First-principles data

Q: What does r2SCAN meta-GGA give for orthorhombic RuAsP (space group #31) (remark: without LO-TO splitting)?
A: The maximum zone-center phonon frequency (no LO-TO splitting) is 449 cm-1.

Measurements on BN (hexagonal layered (h-BN), P63/mmc) find a highest zone-centre phonon of 1365 cm⁻¹ (powder, Raman spectroscopy).
Q: What does r2SCAN meta-GGA give for w-BN (space group P63mc) (remark: without LO-TO splitting)?
A: The maximum zone-center phonon frequency (no LO-TO splitting) is 1146 cm-1.

Q: What does r2SCAN+rVV10 give for Na6CdTe4 (space group P63mc) (remark: without LO-TO splitting)?
A: The maximum zone-center phonon frequency (no LO-TO splitting) is 207 cm-1.

Q: What does r2SCAN meta-GGA give for rhombohedral VReO6 (space group #146) (remark: without LO-TO splitting)?
A: The maximum zone-center phonon frequency (no LO-TO splitting) is 1027 cm-1.